According to PBEsol+D3(BJ), CdTe [R3m] has a V/N of 34 Å³/atom. Experiment gives CdTe (F-43m) a volume of 34.01 Å³/atom (diffraction). According to RS-DDH, ZnAl2SeTe3 [P1, No. 1] ([001] axis strained uniaxially by -0.75%) has a computed minimum direct band gap of 2.571 eV. According to r²SCAN+D3(BJ), downeyite (SeO2) ([110]–[001] shear strain: +0.75%) has a ΔE vs. the undeformed cell of 0.024 meV atom⁻¹ and a τ_shear of 0.066 GPa. At the GGA-PBEsol level, WGeSi [C2/c, No. 15] shows an E_f of -0.1 eV per atom. According to HISS, Pt5Ni [P4/mmm, No. 123] (remark: doubtful) has a V/N of 15 Å³/atom. According to optB88-vdW, L12 MnNi3 [Pm-3m, No. 221] (+2% uniaxial deformation along [110], cell otherwise fixed) has a net magnetization of 1.2 μB per atom. Measurements on unstrained MnNi3 (Cu3Au type (L1_2), Pm-3m) find a saturation moment per atom of 1.02 μB. At the r²SCAN level, VAu [Pmma, No. 51] shows a lowest q = 0 optical phonon frequency ν_opt (minus sign if imaginary) of 76.13 1/cm. At the optB88-vdW level, InSBr [Pmn21, No. 31] shows a computed minimum direct band gap of 1.265 eV.